ZnPb₂Cd₂Se₅ [R3m], constrained to the Cd₂Hg₂ZnSe₅ lattice by DFT-LDA => calculated smallest direct gap 1.206 eV
Be2Cd3S3Se2 [R3m] by r2SCAN+D4 (remark: doubtful) => mean electronic relative permittivity 5.803, long-wavelength refractive index (mean over directions) 2.409
ZrCaN₂ [P4/nmm] by DFT (PBEsol) (remark: without LO-TO splitting) => highest zone-center phonon frequency 745 cm⁻¹
AlIrTa [I4mm] by DFT (PBEsol) (remark: without LO-TO splitting) => highest zone-center phonon frequency 353 cm⁻¹
Zn₂CdMgTe₄ [R3m] by MACE-MPA-0 (machine-learned potential) => elastic constant C44 12.72 GPa, Poisson's ratio (Hill average) 0.327, longitudinal speed of sound in a polycrystal 3.472 km/s, transverse speed of sound in a polycrystal 1.761 km/s, elastic Debye temperature 183.7 K
CuAuV₂ [P4/mmm] by DFT (r2SCAN) => density 10.92 g/cm³, mean distance to the nearest neighbour 2.610 Å, lattice constant a 2.636 Å, lattice constant c 7.931 Å, mean distance from the Au site to its 12 nearest neighbours 2.776 Å
IBr₃Cl₄ [Pm] by rVV10 => mean distance from I to its nearest neighbour 2.464 Å, mean distance from Br to its nearest neighbour 2.315 Å
Ni₅Nb [P6̄2m] by DFT (r2SCAN) => lowest optical phonon at the zone centre (negative if imaginary) 149.8 cm⁻¹
GaPdSc [Cmcm] by HSE12 => calculated band gap 0.00 eV
magnesium scandium selenide [R3̄m] by PET-OMat-S+D3(BJ) (machine-learned potential) (remark: without LO-TO splitting) => highest zone-center phonon frequency 357 cm⁻¹
InGa2AlAs4 [C2/m] by MACE-MPA-0 (machine-learned potential) => volume 20.4 Å³ per atom
AlGa₂Sb₂As [Imm2] by hybrid DFT (HSE06) (remark: doubtful: it includes the strain energy of another functional's geometry) => formation energy -0.34 eV per atom
ScGaLi₂O₄ [I4̄] by hybrid DFT (HSE06) => lowest optical phonon at the zone centre (negative if imaginary) 216.3 cm⁻¹
Zn₂Pt₂ZrSr [P3̄m1] by DFT (r2SCAN) => lattice constant a 4.387 Å, lattice constant c 7.455 Å, density 9.351 g/cm³, mean distance to the nearest neighbour 2.734 Å
ordered In₀.₂Al₀.₈Sb [Cm] by hybrid DFT (HSE06) => calculated band gap 1.66 eV
KBaHgAs [F-43m] by hybrid DFT (HSE06) => volume 32.5 Å³ per atom
Ni₂Co₃Ru [P3m1] by rMS-RPBEl => formation energy 0.09 eV per atom
Mo₃Te₂SSe₃ [Cm] by HISS+SOC => calculated band gap 1.31 eV
MgCaRb₂As₂ [P4̄m2] by DFT (r2SCAN) => lowest optical phonon at the zone centre (negative if imaginary) 62.37 cm⁻¹, mean lattice thermal conductivity at 300 K 1.485 W/(m K), lattice thermal conductivity across the c axis at 300 K 1.737 W/(m K), lattice thermal conductivity along the c axis at 300 K 0.980 W/(m K), mean lattice thermal conductivity at 300 K with a single isotope of each element 1.496 W/(m K)
AlZnSc₂ [P4/mmm], +3% biaxial strain in (110), no Poisson relaxation by DFT-LDA => calculated band gap 0.00 eV
ordered GaP₀.₂₅As₀.₇₅ [P3m1] by mBJ => calculated smallest direct gap 1.570 eV [experiment: GaP0.25As0.75 (alloy, F-43m): band gap = 1.72 eV (film, photoluminescence)]
HgCdPb₄S₄Se₂ [P1] by WC => hole mass (harmonic mean over directions) 0.409 m_e
SnScBa₂O₆ [Fm3̄m] by DFT (PBEsol) => bulk modulus 139 GPa
TaHfSi₂ [P4/mmm] by hybrid DFT (HSE06) => calculated band gap 0.00 eV